Simulation summary

[DFT-PBE] TlCs (I4/mmm, No. 139): volume = 61.1 Å3/atom
[DFT-r2SCAN] ScYLi₂O₄ (I4̄m2, No. 119): volume = 11.5 Å3/atom
[r2SCAN+rVV10] AlIn₂As₃ (I4̄m2, No. 119): volume = 26.2 Å3/atom
[r2SCAN+rVV10] H₃OAlF₄ (P2₁, No. 4): volume = 9.3 Å3/atom
[DFT-r2SCAN] RhReW₂ (Pmm2, No. 25), non-spin-polarized: volume = 15.1 Å3/atom
[DFT-PBE] AlMnF₅ (Cmcm, No. 63): volume = 12.6 Å3/atom; vs experimental value: volume 12.03 Å³/atom (diffraction)
[HSE06+D3] BiLaK₂Se₄ (P2/m, No. 10): volume = 29.6 Å3/atom
[DFT-r2SCAN] AuCoCl₃ (R3̄c, No. 167): volume = 20.3 Å3/atom
[DFT-PBE] NiAs-type ScTe (P63/mmc): volume = 25.7 Å3/atom
[r2SCAN+U] CeTl₂NaI₆ (Fm3̄m, No. 225): volume = 46.3 Å3/atom
[DFT-PBE] OsTiP (P6̄2m, No. 189): volume = 14.0 Å3/atom
[DFT-PBE] LaB₃O₆ (Cccm, No. 66): volume = 11.0 Å3/atom; vs experimental value: LaB3O6 (C2/c): volume 10.60 Å³/atom (diffraction)